DFT results

Formula	Space group	System	Method	Remark	Result	experimental value
Cu₂ZrSi₂	I4/mmm	-	PBEsol	without LO-TO splitting	highest phonon wavenumber at q = 0 (without LO–TO splitting) 532 1/cm	-
In₃P₂Sb	I-4m2	-	PET-OMat-S (machine-learned potential)	-	compression modulus 48 GPa	-
ordered GaP₀.₂As₀.₂Sb₀.₆	R3m	ε_[11-20] = +0.5%, uniaxial	PET-OMat-S (machine-learned potential)	without LO-TO splitting	highest phonon wavenumber at q = 0 (without LO–TO splitting) 328 1/cm	-
TiLi₂RbCsSe₄	P2	-	PBEsol	without LO-TO splitting	highest phonon wavenumber at q = 0 (without LO–TO splitting) 424 1/cm	-
PdYP	P6₃/mmc	-	WC	-	lowest optical-branch frequency at the BZ center (negative for an imaginary mode) -26.59 1/cm	-
Al₂GaBN₄	I-42m	-	PBEsol	-	static dielectric constant 9.6	-
ordered Ga₀.₄Al₀.₆Bi	I-4m2	-	PBEsol	without LO-TO splitting	highest phonon wavenumber at q = 0 (without LO–TO splitting) 304 1/cm	-
WSSe	R3m	-	HSE06+D3(BJ)	-	computed Eg (direct) 2.413 eV	WSSe (alloy, P63/mmc): optical gap 1.77 eV (1 layer, micro-photoluminescence peak)
ZrBa₂GeO₆	P4/mmm	-	r2SCAN	-	computed Eg (direct) 2.650 eV	-
Ge4SSeTe2	R3m	at 6 GPa	HSE06	-	computed energy band gap 0.34 eV	-
AuLiH₂	R-3m	-	PBEsol	-	compression modulus 43 GPa	-
CuF₃ (copper(III) fluoride)	P6₃22	(10-10) plane strained biaxially by -3%	GAM	-	lowest optical-branch frequency at the BZ center (negative for an imaginary mode) 151.0 1/cm	-
BaPBiO₆	P312	-	PET-MAD-S 1.6+D3(BJ) (machine-learned potential)	-	stiffness matrix element C44 36.49 GPa; ν_VRH 0.323; polycrystalline P-wave velocity 5.148 km/s; aggregate shear-wave velocity VS 2.632 km/s; Debye temperature from elastic constants 360.0 K	-
L12 Ir₃Nb	-	(001) plane strained biaxially by +2.25%	SCAN	-	volume 14.7 A^3/atom	unstrained Ir3Nb (Pm-3m): volume 14.75 Å³/atom (diffraction)
Ga4PAs2Sb	I-4	-	PET-OMAD-S (machine-learned potential)	-	compression modulus 62 GPa	-
IrW₇	C2/m	-	SevenNet-0 (machine-learned potential)	-	volume 16.0 A^3/atom	-